Computed values

r2SCAN, with faces that a learned potential relaxed and DFT didn't run on Sr4V4O11 in Pm finished: formation energy of a 5 nm particle, from slabs that a learned potential relaxed and DFT didn't = -2.837 eV per atom
r2SCAN+rVV10 run on ScAsS in P4/nmm, (110) surface finished: work function = 4.51 eV
hybrid DFT (HSE06) run on Na8Al6Si6O25 in R3 finished: calculated least direct gap = 3.10 eV
RPBE run on RhIn3 in P42/mnm (remark: on (111)) finished: double layer's capacitance in RPBE = 20.0 μF/cm², potential of zero charge in RPBE = -0.77 V
r2SCAN, against HSE06's band edges run on Sc2GeO5 in C2/c, substitutional vanadium on the Ge site finished: defect's donor level, below the conduction-band bottom = 2.82 eV, defect's acceptor level, above the valence-band top = 4.33 eV, defect's deepest level, from the nearer band edge = 2.82 eV
r2SCAN+rVV10 run on α-GeSe in Pnma finished: formation energy = -0.21 eV per atom; vs measured: formation enthalpy -50.3 kJ/mol (298.15 K)
DFT (r2SCAN) run on Al5Ti3N8 in R-3m finished: formation energy = -1.50 eV per atom
DFT (r2SCAN) run on UMoSi in Pnma, (012) facet finished: surface energy = 2.04 J/m²
DFT (r2SCAN) run on Sc11Ga20WO48 in P1 finished: formation energy = -2.60 eV per atom
hybrid DFT (HSE06) run on Hg4GeS6 in Cc finished: calculated least direct gap = 1.19 eV, calculated band gap with spin-orbit coupling = 1.18 eV, density = 6.57 g/cm³, energy above competing phases = 18 meV/atom; vs measured: density 6.88 g/cm³ (low-temperature monoclinic)
DFT (r2SCAN) run on Ti3Fe in Immm finished: magnetic moment = 0.12 μB per atom
DFT (r2SCAN) run on rhombohedral GdOF finished: volume = 13.8 Å³ per atom
DFT-PBEsol run on ScVB4 in P6/mmm, (11-24) facet finished: work function = 4.14 eV
DD-RSH-CAM with spin-orbit coupling run on Ca2CdAs2 in Cmc21 finished: calculated band gap = 1.65 eV; vs measured: band gap 1.0 eV (UV/vis absorption)
DFT (r2SCAN) run on Ag3TaSe4 in P-43m finished: magnetic moment = 0.00 μB per atom
HSEsol run on 3C-SiC finished: magnetic moment = 0.00 μB per atom
DFT (r2SCAN) run on Gd2GeO5 in P21/c, (10-1) facet finished: surface energy = 0.78 J/m²
hybrid DFT (HSE06) run on Cd7P10 in Fdd2 finished: calculated least direct gap = 1.87 eV
r2SCAN+D4 run on AlC4N2H4Br3 in C2/c finished: density = 2.68 g/cm³, energy above competing phases = 201 meV/atom
r2SCAN+U+rVV10 run on CuFeO3 in R-3, (0001) facet finished: surface energy = 1.37 J/m²
hybrid DFT (HSE06) run on CaHfS3 in Pnma finished: calculated least direct gap = 2.32 eV, calculated band gap with spin-orbit coupling = 2.27 eV
DFT (r2SCAN) run on Pb8Zr4Ti3GeO24 in I4mm, (100) facet finished: surface energy = 0.83 J/m²
DFT (r2SCAN) run on Pd5TlS in P4/mmm finished: shear modulus = 34 GPa, Young's modulus = 96 GPa
the study of doping limits (r2SCAN, against HSE06's band edges) run on CuMg2InS4 in Pmn21 finished: p-type doping limit above the valence-band top = 0.77 eV, n-type doping limit below the conduction-band bottom = 0.44 eV
HISS run on ZnIn4P4S in R3m finished: calculated band gap by HISS = 1.73 eV, calculated excess of the least direct gap over the band gap by HISS = 0.00 eV
r2SCANh run on Bi17In6AsO36 in P1 finished: volume = 16.4 Å³ per atom
r2SCAN, for its lowest face run on Mn5B6 in Cmmm finished: surface energy = 2.28 J/m², work function = 4.82 eV
DFT (r2SCAN) run on TaCo3Ga2 in P-3m1 finished: shear modulus = 96 GPa, Young's modulus = 248 GPa
DFT-PBEsol run on La6Ir2Pt in P-31m, (10-12) facet finished: surface energy = 0.84 J/m²
DFT (r2SCAN) run on Mg(BF4)F in C2/c finished: calculated band gap = 8.48 eV
DFT (r2SCAN) run on RuBe2 in P63/mmc finished: volume = 9.5 Å³ per atom
DFT (r2SCAN) run on ZrMo2Al4 in I4/mmm, (321) facet finished: work function = 4.14 eV